Simulation summary

## AlB2-type zirconium diboride
BEEF-vdW results
G (polycrystalline average): 233 GPa
Young's modulus (isotropic average): 528 GPa
Poisson's ratio (polycrystalline average): 0.134
C11: 565 GPa
C12: 56.8 GPa
C13: 124 GPa
experimental value: shear modulus = 231.7 GPa (single crystal, 300 K, rectangular parallelepiped resonance), Young's modulus = 495 GPa (hexagonal, orientation average from single-crystal elastic constants), Poisson's ratio = 0.11 (polycrystal), C11 = 568 GPa (hexagonal), C12 = 57 GPa (hexagonal), C13 = 121 GPa (hexagonal)

## BaGa2Si2O8 (space group #15)
r2SCAN0 results
computed E_g: 7.18 eV